Simulation summary

[DFT (r2SCAN)] In8Ge7O24(CO4) [Cm]: magnetic moment = 0.00 μB per atom
[RPBE] tetragonal Fe5Zn [#123], (001) face, slab: large: Ead of H using RPBE = -0.24 eV, Ead of N using RPBE = -0.97 eV, RPBE adsorption energy difference E_ads(H) − E_ads(N) = 0.73 eV
[r2SCAN+rVV10] monoclinic Sr3Sn2Se5 [#12]: B0 = 49 GPa
[r2SCAN+rVV10] cubic Sr2Pt [#225] (remark: without spin-orbit coupling): computed VBM–CBM gap = 0.00 eV
[the study of adsorption in BEEF-vdW (on RPBE's structures)] trigonal Ti2CS2 [#164], (0001) face, slab: large: σ_BEEF-vdW(ΔE_ads(H)) = 0.11 eV
[r2SCAN+rVV10] hexagonal CdS [#194]: atomic volume = 20.2 Å3/atom; vs measured: CdS (F-43m): volume 24.81 Å³/atom (diffraction)
[r2SCAN, of the electrons alone, at long wavelengths] Sr2YTaO6 [P21/c]: Δn = 0.010, refractive index = 2.009
[DFT (r2SCAN)] chalcopyrite CuInS2: volumetric mass density = 4.75 g cm⁻³, E_hull (compound itself excluded from the hull) = -42 meV per atom, atomization energy per atom = 3.69 eV/atom; vs measured: density 4.74 g/cm³ (chalcopyrite, 298 K)
[DFT (r2SCAN)] orthorhombic LuCoSi [#62]: volumetric mass density = 9.24 g cm⁻³, E_hull (compound itself excluded from the hull) = -25 meV per atom, atomization energy per atom = 5.29 eV/atom, N(EF) = 0.58 per eV per atom
[hybrid DFT (HSE06)] monoclinic Cd4GeS6 [#9]: atomic volume = 24.1 Å3/atom; vs measured: volume 23.06 Å³/atom (293 K, diffraction)
[DFT (r2SCAN)] orthorhombic La2CuAlO6 [#53], Va_O[0] center: vacancy-induced Δμ_tot = 0.00 Bohr magnetons
[DFT-LDA] Mg2AlNbO6 [R3]: E_f = -3.13 eV/atom
[r2SCAN+U] Ba2CoUO6 [Fm-3m]: volumetric mass density = 7.50 g cm⁻³, E_hull (compound itself excluded from the hull) = -17 meV per atom
[DFT (r2SCAN)] half-Heusler HfIrAs: magnetic moment = 0.00 μB per atom
[DFT (r2SCAN)] corundum-type Rh2O3: E_f = -0.89 eV/atom; vs measured: Rh2O3 (phase not stated): formation enthalpy -91.5 kcal/mol (298 K)
[r2SCAN+rVV10] monoclinic BaSb2Te4 [#12], (100) face: specific surface energy = 0.28 J/m^2
[DFT (PBEsol)] hexagonal Pt6Ga5Sn [#189]: shear elastic modulus = 39 GPa, Young's modulus = 109 GPa
[DFT (r2SCAN)] orthorhombic MgBe3Te4 [#31]: B0 = 52 GPa
[hybrid DFT (HSE06)] LiBeN [Cmce]: computed VBM–CBM gap = 3.60 eV
[a fit to the RPA's screening (on r2SCAN's bands)] tetragonal Li2HgSnTe4 [#82]: inverse screening radius = 1.09 Å⁻¹
[r2SCAN+U+rVV10] Cu2O3 [Fdd2]: E_f = -0.49 eV/atom
[DFT (r2SCAN)] orthorhombic FeB [#62], (310) face: specific surface energy = 2.40 J/m^2
[DFT (r2SCAN)] rhombohedral CoNi2 [#166]: B0 = 220 GPa
[DFT (r2SCAN)] VMnP [Pnma]: atomic volume = 11.9 Å3/atom